Computed values

Crystal	Symmetry	Case	Theory	Remark	Result	observed
FeB-type TiSi	Pnma	+2% uniaxial strain along [001], other dimensions held	TPSS	-	DOS within ~0.2 eV of E<sub>F</sub> 0.317 states/eV per atom	-
TaTiO4	Cmmm	-	PBE	-	DOS within ~0.2 eV of E<sub>F</sub> 0.522 states/eV per atom; DOS spin polarization near E<sub>F</sub> 58.74 %; largest local magnetic moment (spin contribution) 0.508 μ_B	-
alpha-MnTe	P63/mmc	-	LDA	not the ground state	DOS within ~0.2 eV of E<sub>F</sub> 0.891 states/eV per atom; average v<sub>F</sub> 3.224 10⁵ m/s; DOS spin polarization near E<sub>F</sub> -21.94 %; largest local magnetic moment (spin contribution) 3.551 μ_B	ordered moment 4.8 μB (hexagonal NiAs type, for Mn, neutron diffraction)
tetragonal TlSbGe<sub>2</sub>N<sub>4</sub>	I-4, no. 82	-	vdW-DF2	-	DOS within ~0.2 eV of E<sub>F</sub> 0.506 states/eV per atom	-
cubic TaNb<sub>3</sub>	Fm-3m, no. 225	-2% (001) biaxial strain	LDA	-	DOS within ~0.2 eV of E<sub>F</sub> 1.406 states/eV per atom; average v<sub>F</sub> 5.381 10⁵ m/s	-
cubic LiGa<sub>3</sub>	Pm-3m, no. 221	-	r²SCAN+D3(BJ)-ATM	-	DOS within ~0.2 eV of E<sub>F</sub> 0.294 states/eV per atom	-
trigonal Ba<sub>2</sub>TiVS<sub>6</sub>	P-3m1, no. 164	+1.5% axial strain in the [11-20] direction	PBE	doubtful	DOS within ~0.2 eV of E<sub>F</sub> 0.310 states/eV per atom	-
orthorhombic PtNiCu<sub>2</sub>Al<sub>4</sub>	Pmmm, no. 47	-3% (001) biaxial strain	PBE	-	DOS within ~0.2 eV of E<sub>F</sub> 0.270 states/eV per atom; strain energy per atom 9.561 meV per atom; mean in-plane stress σ<sub>∥</sub> (positive = tensile) -2.579 GPa	-
hexagonal Ti<sub>9</sub>Nb	P-6m2, no. 187	+1.5% axial strain in the [0001] direction	PBEsol	-	DOS within ~0.2 eV of E<sub>F</sub> 1.240 states/eV per atom; strain energy per atom 1.341 meV per atom; uniaxial stress σ (positive in tension) 2.304 GPa	-
hexagonal TiMoN<sub>2</sub>	P-6m2, no. 187	+1% axial strain in the [0001] direction	PBE	-	DOS within ~0.2 eV of E<sub>F</sub> 0.459 states/eV per atom; strain energy per atom 1.755 meV per atom; uniaxial stress σ (positive in tension) 5.900 GPa	-
monoclinic Ni<sub>2</sub>Cu<sub>5</sub>	C2/m, no. 12	-3% (001) biaxial strain	WC	-	DOS within ~0.2 eV of E<sub>F</sub> 0.591 states/eV per atom	-
monoclinic CoPdNi<sub>2</sub>Ge<sub>4</sub>	Pm, no. 6	ε = +1.5% along [100], all other strain components zero	optB86b-vdW	-	DOS within ~0.2 eV of E<sub>F</sub> 0.317 states/eV per atom	-
orthorhombic Ge<sub>3</sub>Si<sub>2</sub>C	Imm2, no. 44	-1.5% axial strain in the [001] direction	GFN1-xTB (tight binding)	-	DOS within ~0.2 eV of E<sub>F</sub> 0.028 states/eV per atom; strain energy per atom 1.171 meV per atom; uniaxial stress σ (positive in tension) -1.295 GPa	-
hexagonal WNbS<sub>2</sub>Se<sub>2</sub>	P-6m2, no. 187	-	LDA	-	DOS within ~0.2 eV of E<sub>F</sub> 0.486 states/eV per atom	-
Fe2MnPtB4	Pm	-	PBEsol	-	DOS within ~0.2 eV of E<sub>F</sub> 0.572 states/eV per atom; DOS spin polarization near E<sub>F</sub> -71.82 %; largest local magnetic moment (spin contribution) 1.390 μ_B	-
ilmenite TiFeO<sub>3</sub>	-	-	PBE	-	DOS within ~0.2 eV of E<sub>F</sub> 0.428 states/eV per atom; DOS spin polarization near E<sub>F</sub> -100 %; largest local magnetic moment (spin contribution) 3.397 μ_B; E − E(Cmcm) -140.6 meV per atom	ordered moment 4 μB (ilmenite, for Fe)